Relaxed structures from a DFT study of C on Se's site in ZnSe (F-43m)

They can include metastable forms, forms that only their symmetry keeps from distorting, and reference structures, such as a clean host or a free molecule. Many lattices were held, and may come from another functional.

A supercell with the defect (1 C, 31 Se and 32 Zn atoms, charge -2), relaxed in r2SCAN:
64
Lattice="0 11.3337 0 -11.3337 0 0 0 0 11.3337" pbc="T T T"
Zn -5.703 0.001 0.001
Zn -2.795 2.831 0.001
Zn -11.331 5.629 0.001
Zn -5.693 5.639 0.023
Zn -8.501 8.537 0.001
Zn -2.806 8.526 0.027
Zn -11.042 0.292 0.291
Zn -8.789 2.543 0.288
C -9.914 1.417 1.418
Se -4.249 1.416 1.417
Se -7.125 4.206 1.389
Se -1.374 4.207 1.442
Se -9.916 7.083 1.417
Se -4.25 7.082 1.417
Se -7.125 9.958 1.442
Se -1.373 9.958 1.39
Zn -8.789 0.286 2.544
Zn -11.045 2.543 2.545
Zn -2.795 -0.001 2.832
Zn -5.707 2.829 2.831
Zn -8.502 5.625 2.83
Zn -2.807 5.636 2.808
Zn -11.332 8.537 2.832
Zn -5.696 8.525 2.809
Se -7.125 1.387 4.207
Se -1.374 1.441 4.208
Se -9.944 4.206 4.208
Se -4.249 4.244 4.245
Se -7.088 7.083 4.245
Se -1.413 7.079 4.245
Se -4.252 9.919 4.245
Se -9.891 9.958 4.208
Zn -11.332 0 5.63
Zn -5.694 0.022 5.64
Zn -8.502 2.829 5.626
Zn -2.807 2.807 5.637
Zn -11.31 5.638 5.639
Zn -8.525 8.525 5.636
Zn -5.671 5.661 5.662
Zn -2.826 8.505 5.66
Se -9.916 1.415 7.083
Se -4.25 1.415 7.083
Se -7.088 4.244 7.083
Se -1.413 4.244 7.08
Se -9.916 7.081 7.083
Se -4.249 7.083 7.084
Se -7.088 9.919 7.081
Se -1.412 9.92 7.086
Zn -8.501 0 8.538
Zn -2.805 0.025 8.528
Zn -11.332 2.832 8.538
Zn -5.696 2.808 8.526
Zn -8.524 5.636 8.526
Zn -2.826 5.659 8.507
Zn -11.306 8.526 8.527
Zn -5.673 8.506 8.507
Se -4.252 4.244 9.92
Se -7.088 7.079 9.92
Se -1.412 7.085 9.921
Se -4.247 9.92 9.922
Se -7.125 1.441 9.959
Se -1.373 1.39 9.959
Se -9.891 4.207 9.959
Se -9.943 9.959 9.96

A supercell with the defect (1 C, 107 Se and 108 Zn atoms, charge -2), relaxed in r2SCAN:
216
Lattice="0 17.0006 0 -17.0006 0 0 0 0 17.0006" pbc="T T T"
Zn -5.648 0.007 0.007
Zn -8.517 2.824 0.009
Zn -11.376 5.624 0.03
Zn -0.002 5.609 -0.001
Zn -5.659 5.659 0.002
Zn -14.177 8.484 0.009
Zn -8.506 8.495 0.005
Zn -2.826 8.492 0.002
Zn -11.342 11.342 0.002
Zn -5.658 11.343 0.005
Zn -16.994 11.352 0.007
Zn -8.508 14.176 0.002
Zn -2.789 14.212 0.029
Zn -11.392 16.999 -0.001
Zn -16.707 0.295 0.294
Zn -14.459 2.543 0.295
C -15.583 1.418 1.419
Se -9.936 1.417 1.417
Se -4.231 1.417 1.415
Se -12.798 4.203 1.39
Se -7.083 4.246 1.416
Se -1.369 4.203 1.445
Se -15.584 7.065 1.417
Se -9.926 7.075 1.412
Se -4.24 7.074 1.421
Se -12.755 9.918 1.416
Se -7.082 9.919 1.416
Se -1.413 9.918 1.416
Se -15.585 12.77 1.415
Se -9.927 12.761 1.421
Se -4.239 12.762 1.412
Se -12.798 15.632 1.445
Se -7.083 15.588 1.416
Se -1.367 15.634 1.387
Zn -14.458 0.294 2.543
Zn -16.707 2.544 2.543
Zn -8.517 0.009 2.824
Zn -2.774 -0.001 2.834
Zn -11.391 2.836 2.836
Zn -5.649 2.823 2.823
Zn -14.164 5.61 2.836
Zn -2.79 5.623 2.806
Zn -8.507 5.659 2.831
Zn -16.992 8.484 2.824
Zn -11.341 8.493 2.831
Zn -5.66 8.494 2.827
Zn -8.507 11.341 2.827
Zn -2.826 11.343 2.831
Zn -14.178 11.352 2.823
Zn -11.378 14.211 2.806
Zn -5.658 14.176 2.831
Zn -0.002 14.226 2.834
Se -12.797 1.39 4.203
Se -7.083 1.417 4.246
Se -1.368 1.446 4.201
Se -15.611 4.205 4.204
Se -9.922 4.246 4.246
Se -4.241 4.247 4.246
Se -12.755 7.079 4.246
Se -7.082 7.082 4.248
Se -1.413 7.076 4.247
Se -15.584 9.918 4.246
Se -9.919 9.919 4.248
Se -4.247 9.917 4.248
Se -12.754 12.759 4.246
Se -7.083 12.754 4.247
Se -1.411 12.758 4.244
Se -15.555 15.633 4.2
Se -9.925 15.588 4.246
Se -4.243 15.59 4.244
Zn -11.376 0.029 5.624
Zn -0.001 -0.001 5.607
Zn -14.164 2.837 5.609
Zn -2.789 2.806 5.621
Zn -16.972 5.625 5.624
Zn -14.195 14.212 5.621
Zn -5.657 0.001 5.658
Zn -8.507 2.831 5.66
Zn -11.34 5.661 5.661
Zn -5.658 5.656 5.657
Zn -14.17 8.493 5.66
Zn -8.502 8.498 5.662
Zn -2.823 8.492 5.657
Zn -11.345 11.343 5.656
Zn -5.665 11.336 5.662
Zn 0.001 11.343 5.658
Zn -8.509 14.178 5.657
Zn -2.827 14.174 5.66
Se -15.583 1.418 7.064
Se -9.925 1.412 7.075
Se -4.239 1.422 7.072
Se -12.755 4.246 7.079
Se -7.082 4.248 7.082
Se -1.413 4.247 7.074
Se -15.589 7.076 7.075
Se -9.918 7.084 7.084
Se -4.248 7.082 7.081
Se -12.753 9.919 7.081
Se -7.083 9.918 7.082
Se -1.414 9.918 7.081
Se -15.58 12.762 7.072
Se -9.919 12.753 7.081
Se -4.249 12.752 7.083
Se -12.754 15.588 7.074
Se -7.083 15.587 7.08
Se -1.411 15.59 7.076
Zn -14.177 0.009 8.483
Zn -8.505 0.004 8.495
Zn -2.825 0.002 8.492
Zn -16.992 2.824 8.483
Zn -11.342 2.831 8.493
Zn -5.659 2.827 8.493
Zn -14.17 5.659 8.493
Zn -8.503 5.661 8.499
Zn -2.823 5.656 8.491
Zn -16.997 8.495 8.495
Zn -11.341 8.498 8.499
Zn -5.664 8.497 8.498
Zn -14.175 11.342 8.493
Zn -8.504 11.337 8.498
Zn -2.828 11.336 8.499
Zn -16.999 14.177 8.492
Zn -11.345 14.178 8.491
Zn -5.665 14.173 8.499
Se -12.755 1.417 9.918
Se -7.082 1.416 9.918
Se -1.413 1.417 9.917
Se -15.584 4.246 9.918
Se -9.919 4.248 9.919
Se -4.248 4.248 9.916
Se -12.753 7.081 9.919
Se -7.084 7.083 9.917
Se -1.415 7.081 9.917
Se -15.585 9.919 9.918
Se -9.919 9.917 9.917
Se -4.249 9.917 9.916
Se -12.753 12.754 9.916
Se -7.084 12.752 9.916
Se -1.414 12.754 9.917
Se -15.584 15.588 9.917
Se -9.92 15.586 9.916
Se -4.247 15.587 9.917
Zn -11.343 0.001 11.342
Zn -5.659 0.005 11.342
Zn -8.508 2.826 11.342
Zn -2.826 2.831 11.342
Zn -11.346 5.655 11.344
Zn -5.665 5.662 11.336
Zn 0.001 5.658 11.342
Zn -14.175 8.493 11.342
Zn -8.504 8.497 11.337
Zn -2.828 8.498 11.335
Zn -16.996 11.343 11.342
Zn -11.34 11.336 11.336
Zn -5.666 11.335 11.335
Zn -14.17 14.175 11.342
Zn -8.502 14.173 11.335
Zn -2.824 14.177 11.343
Zn -16.994 0.007 11.352
Zn -14.178 2.823 11.353
Se -15.585 1.416 12.77
Se -9.928 1.421 12.761
Se -4.24 1.413 12.761
Se -12.755 4.246 12.76
Se -7.084 4.248 12.753
Se -1.412 4.245 12.757
Se -15.58 7.073 12.761
Se -9.92 7.081 12.753
Se -4.25 7.083 12.751
Se -12.753 9.917 12.753
Se -7.084 9.917 12.752
Se -1.415 9.918 12.753
Se -15.588 12.761 12.761
Se -9.918 12.752 12.751
Se -4.249 12.752 12.751
Se -12.756 15.589 12.757
Se -7.083 15.586 12.753
Se -1.414 15.587 12.76
Zn -8.508 0.002 14.176
Zn -2.789 0.029 14.212
Zn -11.379 2.805 14.212
Zn -5.659 2.831 14.175
Zn -0.003 2.835 14.226
Zn -14.196 5.622 14.212
Zn -8.51 5.656 14.178
Zn -2.828 5.66 14.174
Zn -11.345 8.491 14.178
Zn -5.666 8.498 14.173
Zn 0.001 8.492 14.176
Zn -14.17 11.342 14.175
Zn -8.502 11.336 14.173
Zn -2.824 11.344 14.176
Zn -16.972 14.211 14.212
Zn -11.341 14.174 14.174
Zn -5.657 14.177 14.177
Zn -14.166 16.998 14.226
Se -12.799 1.445 15.633
Se -7.083 1.416 15.588
Se -1.369 1.389 15.632
Se -15.557 4.202 15.633
Se -9.926 4.246 15.588
Se -4.244 4.245 15.589
Se -12.754 7.074 15.588
Se -7.084 7.081 15.586
Se -1.412 7.077 15.589
Se -15.584 9.918 15.588
Se -9.92 9.917 15.586
Se -4.247 9.918 15.586
Se -12.756 12.757 15.589
Se -7.083 12.754 15.586
Se -1.414 12.76 15.586
Se -15.612 15.632 15.632
Se -9.924 15.589 15.589
Se -4.24 15.587 15.586
Zn -2.775 2.836 16.999
Zn -14.165 14.226 16.999

A supercell with the defect (1 C, 31 Se and 32 Zn atoms, charge -2), relaxed in HSE06 with r2SCAN's correction to the forces for the k-mesh:
64
Lattice="0 11.401 0 -11.401 0 0 0 0 11.401" pbc="T T T"
Zn -5.741 0.002 0.003
Zn -2.813 2.85 0.003
Zn -5.729 5.673 0.026
Zn 0.001 5.664 0.002
Zn -8.554 8.589 0.002
Zn -2.824 8.579 0.028
Zn -11.111 0.293 0.292
Zn -8.845 2.557 0.293
C -9.975 1.427 1.423
Se -4.274 1.427 1.424
Se -7.164 4.237 1.399
Se -1.382 4.237 1.448
Se -9.975 7.129 1.425
Se -4.275 7.128 1.425
Se -7.166 10.019 1.449
Se -1.384 10.018 1.403
Zn -8.844 0.292 2.557
Zn -11.109 2.558 2.558
Zn -5.739 2.849 2.85
Zn -8.553 5.663 2.849
Zn -2.823 5.672 2.826
Zn -5.73 8.579 2.827
Zn -2.814 0.001 2.852
Zn 0 8.588 2.853
Se -7.166 1.403 4.232
Se -1.384 1.451 4.235
Se -9.999 4.237 4.233
Se -9.952 10.019 4.236
Se -4.272 4.274 4.271
Se -7.129 7.131 4.271
Se -1.421 7.124 4.272
Se -4.278 9.982 4.271
Zn -5.73 0.026 5.673
Zn 0 0.001 5.666
Zn -8.552 2.849 5.663
Zn -2.824 2.825 5.674
Zn -11.377 5.672 5.674
Zn -5.708 5.695 5.696
Zn -8.577 8.579 5.675
Zn -2.846 8.557 5.696
Se -9.975 1.429 7.125
Se -4.274 1.427 7.125
Se -7.128 4.274 7.127
Se -1.42 4.274 7.122
Se -9.975 7.128 7.125
Se -4.275 7.128 7.125
Se -7.129 9.983 7.122
Se -1.421 9.982 7.129
Zn -8.554 0.002 8.59
Zn -2.823 0.025 8.581
Zn -5.729 2.826 8.58
Zn 0.001 2.851 8.59
Zn -8.576 5.674 8.58
Zn -2.845 5.695 8.558
Zn -11.377 8.579 8.58
Zn -5.707 8.558 8.559
Se -1.382 1.404 10.016
Se -7.165 1.452 10.015
Se -9.95 4.239 10.015
Se -4.276 4.274 9.979
Se -7.128 7.126 9.979
Se -1.42 7.131 9.979
Se -10 10.02 10.016
Se -4.272 9.983 9.98

A supercell with the defect (1 C, 31 Se and 32 Zn atoms, charge -2), relaxed in PBEsol with r2SCAN's correction to the forces for the k-mesh:
64
Lattice="0 11.2805 0 -11.2805 0 0 0 0 11.2805" pbc="T T T"
Zn -5.682 0.001 0.004
Zn -2.783 2.819 0.004
Zn -5.671 5.611 0.028
Zn 0 5.602 0.004
Zn -8.465 8.499 0.003
Zn -2.795 8.488 0.028
Zn -10.996 0.288 0.286
Zn -8.75 2.531 0.29
C -9.871 1.411 1.41
Se -4.229 1.412 1.409
Se -7.098 4.183 1.378
Se -1.361 4.185 1.441
Se -9.87 7.053 1.41
Se -4.229 7.052 1.409
Se -7.097 9.92 1.441
Se -1.36 9.922 1.375
Zn -8.747 0.287 2.533
Zn -10.994 2.535 2.534
Zn -2.78 0.003 2.82
Zn -5.679 2.818 2.82
Zn -8.463 5.602 2.82
Zn -2.794 5.613 2.798
Zn -11.279 8.502 2.821
Zn -5.669 8.488 2.798
Se -7.097 1.381 4.181
Se -1.359 1.447 4.18
Se -9.9 4.185 4.181
Se -4.227 4.228 4.224
Se -7.055 7.055 4.224
Se -1.402 7.052 4.223
Se -9.835 9.923 4.181
Se -4.229 9.88 4.222
Zn -11.279 0.003 5.603
Zn -5.669 0.025 5.613
Zn -8.462 2.818 5.603
Zn -2.794 2.795 5.615
Zn -11.256 5.612 5.613
Zn -5.649 5.634 5.637
Zn -8.487 8.488 5.615
Zn -2.815 8.467 5.635
Se -9.869 1.414 7.05
Se -4.229 1.413 7.049
Se -1.403 4.228 7.047
Se -9.869 7.052 7.049
Se -4.229 7.054 7.049
Se -7.055 9.879 7.047
Se -1.402 9.88 7.05
Se -7.055 4.227 7.052
Zn -8.465 0.001 8.501
Zn -2.795 0.024 8.489
Zn -5.67 2.794 8.49
Zn 0 2.82 8.501
Zn -8.488 5.612 8.49
Zn -2.816 5.634 8.469
Zn -11.258 8.487 8.488
Zn -5.649 8.467 8.469
Se -7.098 1.444 9.918
Se -1.362 1.381 9.917
Se -9.838 4.185 9.919
Se -4.231 4.227 9.875
Se -7.055 7.051 9.876
Se -1.404 7.055 9.875
Se -9.902 9.92 9.917
Se -4.227 9.879 9.875
